First-principles data

compound	space group	system	measured	functional	remark	result
InGaSSe	R3m	atomically thin sheet, 2-layer	-	rSCAN	doubtful	ionization potential (IP) 6.11 eV
TiTaAl6	P4/mmm	Si-on-Al substitution (SiAl) (next to 8 Al, 2 Ta and 2 Ti), sublattice concentration 1/24	-	optB88-vdW	doubtful: it includes the strain energy of another functional's geometry	substitutional energy 0.25 eV
WMoS2Se2	P-6m2	neutral Se vacancy, 24-atom cell, from the pure elements	-	DFT-LDA	doubtful: it includes the strain energy of another functional's geometry	formation energy 2.94 eV
CaB6	Pm-3m	(110)-oriented surface, 11.7 Å slab	-	MACE-MPA-0 (machine-learned potential)	-	surface formation energy 2.46 J m-2
Sc2CuAl	Fm-3m	-	-	DFT (r2SCAN)	-	calculated electronic band gap 0.00 eV
BiSbTe3	P2_1/m	atomically thin sheet, 1 layer thick	-	PBE+D3(BJ)	-	calculated electronic band gap 0.90 eV
WS2	P63/mmc	sheet, 4 layers	WS2 (R3m): electron affinity 3.62 eV (film, 1 layer, inverse photoemission with UPS)	DFT-LDA	-	conduction band minimum below the vacuum level 4.35 eV
Pt4InSb	C2/m	(010) surface, 5.9 Å film	-	DFT (PBE)	-	density of states within about 0.2 eV of the Fermi energy 0.625 states/eV per atom
Ge3Si3N8	C2	Ga substituting for Ge (site 1 of 2), 1 in 6	-	DFT (PBEsol)	-	unit-cell parameter a 9.380 angstrom; b 6.642 angstrom; c 6.578 angstrom; mean dopant–neighbour distance over the 4 closest atoms 1.909 angstrom; relative change in volume per atom 0.745 %
TaMo	Cmmm	(010)-oriented surface, 11.6 Å slab	-	DFT (PBEsol)	-	E_vac − E_F 4.74 eV
RhCo	R-3m	(11-20)-oriented surface, 7.9 Å slab	-	DFT (PBEsol)	-	E_vac − E_F 4.49 eV
NbP	P-6m2	(11-20) surface, 11.6 Å film	-	DFT (PBE)	-	surface formation energy 2.33 J m-2
Al3InAsSb3	R3m	(11-20)-oriented surface, 8.7 Å slab	-	DFT (r2SCAN)	-	surface formation energy 0.92 J m-2
Sb2SeTe2	P1	-	-	PBE+D3(BJ)	-	unit-cell parameter a 4.190 angstrom; b 7.257 angstrom; c 10.08 angstrom
Bi4Te2Se	R-3m	-	-	DFT (PBEsol)	-	isotropic shear modulus μ (Hill approximation) 22.85 GPa; modulus of elasticity (Hill average) 57.88 GPa; elastic stiffness constant C11 79.21 GPa; elastic stiffness constant C12 23.65 GPa; elastic stiffness constant C13 30.31 GPa; elastic stiffness constant C33 50.90 GPa
α-cristobalite SiO2	P43212	Sb substituting for Si, 1 in 8	-	DFT (PBEsol)	-	unit-cell parameter a 5.062 angstrom; c 7.369 angstrom; mean dopant–neighbour distance over the 4 closest atoms 1.976 angstrom